{"formula": "Ca2SnPbAsP", "sg": "Pm", "case": "2 + 2 superlattice", "xc": "DFT (r2SCAN)", "mass per unit volume [g/cc]": 5.191, "mean nearest-neighbor separation [angstrom]": 2.681, "length of lattice vector a [angstrom]": 8.485, "lattice parameter b [angstrom]": 4.265, "c [angstrom]": 9.049, "β (conventional cell) [deg]": 90.03}
{"formula": "ordered Cr5Sn0.5Ge0.5", "sg": "Cmmm", "case": "1 + 1 superlattice", "xc": "DFT (r2SCAN)", "mass per unit volume [g/cc]": 8.103, "mean nearest-neighbor separation [angstrom]": 2.425, "length of lattice vector a [angstrom]": 4.044, "lattice parameter b [angstrom]": 8.835, "c [angstrom]": 8.160, "mean Sn–neighbor distance (14 nearest neighbors) [angstrom]": 2.717}
{"formula": "Cu (copper)", "sg": "P6/mmm", "xc": "DFT (PBEsol)", "mass per unit volume [g/cc]": 9.132, "mean nearest-neighbor separation [angstrom]": 2.372, "length of lattice vector a [angstrom]": 4.057, "c [angstrom]": 2.432, "mean Cu–neighbor distance (11 nearest neighbors) [angstrom]": 2.548, "experiment": "Cu (fcc, Fm-3m): density = 8.9 g/cm³ (298 K)"}
{"formula": "LaYMnRh2", "sg": "Pmmn", "case": "2 + 2 superlattice", "xc": "DFT (r2SCAN)", "mass per unit volume [g/cc]": 7.599, "mean nearest-neighbor separation [angstrom]": 2.737, "length of lattice vector a [angstrom]": 5.955, "lattice parameter b [angstrom]": 8.495, "c [angstrom]": 8.441, "mean Y–neighbor distance (15 nearest neighbors) [angstrom]": 3.323}
{"formula": "NbSeS", "sg": "P3m1", "case": "1 + 1 superlattice", "xc": "r2SCAN+D3(BJ)", "mass per unit volume [g/cc]": 5.511, "mean nearest-neighbor separation [angstrom]": 2.514, "length of lattice vector a [angstrom]": 3.424, "c [angstrom]": 6.053, "mean Se–neighbor distance (3 nearest neighbors) [angstrom]": 2.597, "mean S–neighbor distance (3 nearest neighbors) [angstrom]": 2.473}
{"formula": "PdPt2NiSiGe", "sg": "P3m1", "case": "4 + 4 superlattice", "xc": "DFT (r2SCAN)", "mass per unit volume [g/cc]": 12.37, "mean nearest-neighbor separation [angstrom]": 2.421, "length of lattice vector a [angstrom]": 3.954, "c [angstrom]": 26.01, "mean Ge–neighbor distance (7 nearest neighbors) [angstrom]": 2.467, "mean Si–neighbor distance (7 nearest neighbors) [angstrom]": 2.422}
{"formula": "PdAu", "sg": "R-3m", "case": "4 + 4 superlattice", "xc": "DFT (r2SCAN)", "mass per unit volume [g/cc]": 15.36, "mean nearest-neighbor separation [angstrom]": 2.710, "length of lattice vector a [angstrom]": 4.528, "c [angstrom]": 22.17, "mean Au–neighbor distance (8 nearest neighbors) [angstrom]": 2.787, "mean Pd–neighbor distance (8 nearest neighbors) [angstrom]": 2.758}
{"formula": "ZrPdPtGe2", "sg": "I-4m2", "xc": "DFT (r2SCAN)", "mass per unit volume [g/cc]": 10.42, "mean nearest-neighbor separation [angstrom]": 2.557, "length of lattice vector a [angstrom]": 4.062, "c [angstrom]": 10.39, "mean Ge–neighbor distance (5 nearest neighbors) [angstrom]": 2.453}
{"formula": "Mg2Ag3Hg", "sg": "P-3m1", "xc": "DFT (r2SCAN)", "mass per unit volume [g/cc]": 8.671, "mean nearest-neighbor separation [angstrom]": 2.827, "length of lattice vector a [angstrom]": 4.676, "c [angstrom]": 5.792, "mean Hg–neighbor distance (8 nearest neighbors) [angstrom]": 2.915}
{"formula": "InBiTeSe", "sg": "R3m", "case": "1 + 1 superlattice", "xc": "DFT (r2SCAN)", "mass per unit volume [g/cc]": 7.062, "mean nearest-neighbor separation [angstrom]": 3.065, "length of lattice vector a [angstrom]": 4.412, "c [angstrom]": 22.20, "mean Te–neighbor distance (6 nearest neighbors) [angstrom]": 3.247, "mean Se–neighbor distance (6 nearest neighbors) [angstrom]": 3.058}
{"formula": "ZrTl3Cd3", "sg": "R3m", "case": "2 + 2 superlattice", "xc": "DFT (r2SCAN)", "mass per unit volume [g/cc]": 9.686, "mean nearest-neighbor separation [angstrom]": 3.041, "length of lattice vector a [angstrom]": 6.339, "c [angstrom]": 30.79, "mean Tl–neighbor distance (10 nearest neighbors) [angstrom]": 3.193, "mean Cd–neighbor distance (10 nearest neighbors) [angstrom]": 3.130}
{"formula": "cubic barium zirconate", "sg": "Pm-3m", "xc": "DFT (PBEsol)", "mass per unit volume [g/cc]": 6.277, "mean nearest-neighbor separation [angstrom]": 2.264, "length of lattice vector a [angstrom]": 4.182, "mean Zr–neighbor distance (6 nearest neighbors) [angstrom]": 2.091, "experiment": "density = 6.232 g/cm³ (perovskite type, X-ray cell volume), a = 4.193 Å (polycrystal, X-ray diffraction)"}